Simulation summary

ordered Ba$_{0.5}$Sr$_{0.5}$TiO$_3$ (P4mm, No. 99), neutral O-site vacancy (site 3 of 4), 30-atom cell, from the pure elements by DFT (PBEsol) → formation enthalpy 5.34 eV
ordered Sn$_{0.5}$Ge$_{0.5}$ (P6$_3$/mmc, No. 194), (11-20) face, 9.7 Å film by DFT (PBEsol) → computed band gap E$_g$ 0.00 eV
potassium phosphide (P6$_3$/mmc, No. 194), (0001) face, 19.4 Å film by DFT-LDA → conduction band minimum below the vacuum level 2.02 eV
In2Si2O7 (C2/m), (110) surface, 5.2 Å film by DFT (PBE) → γ$_{surf}$ 0.83 J m⁻²
hexagonal close-packed ruthenium, (0001) face, 12.9 Å film by DFT (PBE) → avg. NN distance r$_{NN}$ 2.614 Å, distance between the top and bottom atomic planes of the slab 10.60 Å, shortest interatomic distance d$_{min}$ 2.592 Å
WZ gallium arsenide, (10-10) face, 6.9 Å film by SevenNet-l3i5 (machine-learned potential) → γ$_{surf}$ 0.48 J m⁻² [experimental value: GaAs (zinc-blende, F-43m): surface energy 0.86 J/m² ((110) face)]
GeSiN$_2$O (P2$_1$, No. 4), (100) face, 19.2 Å film by HSE06@PBE → conduction band minimum below the vacuum level 3.32 eV
C11b PdTi$_2$ by MEAM (force field) (remark: doubtful: it relaxed to a cell whose proportions differ from the given one's by over 8%) → volume 16.1 A^3/atom [experimental value: volume 16.00 Å³/atom (diffraction)]